Computed values

Task: estimate the DFT (PBE) result for Nb8ZrLa (P4/nmm).
Answer: V/N 20.3 Å3/atom

Q: What does DFT (r2SCAN) give for C15 TaV2 (Fd-3m)?
A: The magnetic moment per atom is 0.00 μB per atom.

Q: What does DFT (PBE) give for CsCl-type HgMg?
A: The magnetic moment per atom is 0.00 μB per atom.

Q: What does G₀W₀@r²SCAN give for lithium platinate (C2/m)?
A: The min. Eg^dir (G0W0, r2SCAN start) is 4.02 eV and the smallest vertical gap minus band gap by single-shot GW on r2SCAN orbitals is 0.03 eV.
In experiments on it, the band gap is 2.3 eV (UV-visible reflectance).

Q: What does r²SCAN+rVV10 give for InBe2F7 (P2_1)?
A: The maximum eigenvalue of the hole effective-mass tensor is 37.81 m_e, the separation ΔE between the top valence band and the next lower band at the hole band edge is 0.08 eV, the smallest splitting between the lowest and next conduction bands near the conduction band minimum is 1.20 eV, the smallest separation ΔE_min to the next band for near-edge hole states is 0.00 eV, the magnitude of the exchange splitting of the conduction band edge is 0.00 eV and the abs(Ev↑ − Ev↓) is 0.00 eV.

Q: What does DFT (r2SCAN) give for Ir2NiYB2(001) surface (Cmmm) (no spin)?
A: The surface energy is 2.00 J/m².

Task: estimate the r²SCAN+rVV10 result for defect chalcopyrite cadmium indium selenide.
Answer: D_calc 5.46 g/cm^3, energy above the lowest-energy combination of other phases -25 meV/atom and cohesion energy 3.20 eV per atom
In the lab, it shows a density of 5.54 g/cm³ (β).

Q: What does DFT (r2SCAN) give for Al5CuNd3 (Amm2) (no spin)?
A: The V/N is 22.5 Å3/atom.

Task: estimate the DFT (r2SCAN) result for sodium pentafluorotellurate(IV) (Cm).
Answer: magnetic moment per atom 0.00 μB per atom

Q: What does r²SCAN+rVV10 give for Bi4ThY(001) surface (P4mm)?
A: The surface energy is 0.59 J/m².

Q: What does r²SCAN+rVV10 give for Bi2Hf3CsSb3(0001) surface (P6_3/mmc)?
A: The WF is 3.06 eV.

Q: What does the study of doping limits (r²SCAN, against HSE06's band edges) give for BaSiAs2 (C2/m)?
A: The n-type Fermi-level pinning position below the conduction band edge is 0.33 eV.